Computed values

r²SCAN predicts that rubidium metatitanate (Rb2TiO3) (I4mm) has a mean atomic volume of 18.0 A^3/atom. rev-vdW-DF2 predicts that Hf2SeBr5 (Cm) has a mean atomic volume of 28.9 A^3/atom. Experiment gives YNiSb (F-43m) a volume of 20.96 Å³/atom (diffraction). r²SCAN gives YNiSb (F-43m) a mean atomic volume of 21.1 A^3/atom. LDA gives Ba2CdGa (Fm-3m) a mean atomic volume of 32.0 A^3/atom. r²SCAN gives SrIr6Sb4 (P-6m2) a mean atomic volume of 18.6 A^3/atom. r²SCAN predicts that CuGa5Ti2O12 (Pbam) has a mean atomic volume of 11.0 A^3/atom. r²SCAN gives NbAlAs (P4/nmm) a mean atomic volume of 17.4 A^3/atom. r2SCAN+rVV10 gives Pb2SBr2 (R-3m) a mean atomic volume of 31.2 A^3/atom. Experimentally, AgSbO3 (Fd-3m) has a volume of 13.44 Å³/atom (298 K, diffraction). HSE gives ilmenite AgSbO3 (R-3) a mean atomic volume of 14.0 A^3/atom. In the lab, BaZnO2 (P3121) shows a volume of 17.00 Å³/atom (diffraction). r²SCAN gives barium zincate (BaZnO2) (C2/c) a mean atomic volume of 18.4 A^3/atom. r2SCAN+rVV10 gives Ba2HgBi2 (Immm) a mean atomic volume of 38.6 A^3/atom. As measured, Sr7Au3 (P63mc) has a volume of 38.00 Å³/atom (diffraction). r²SCAN predicts that Sr7Au3 (P63mc) has a mean atomic volume of 38.5 A^3/atom. r2SCAN+rVV10 predicts that SrAgI (P-3m1) has a mean atomic volume of 35.8 A^3/atom. HSE06+D3 gives PdIBr (P21/c) a mean atomic volume of 28.2 A^3/atom. r²SCAN predicts that Li2IrCu (P-6m2) has a mean atomic volume of 13.1 A^3/atom. r²SCAN gives ScTiGe (I4/mmm) a mean atomic volume of 18.7 A^3/atom.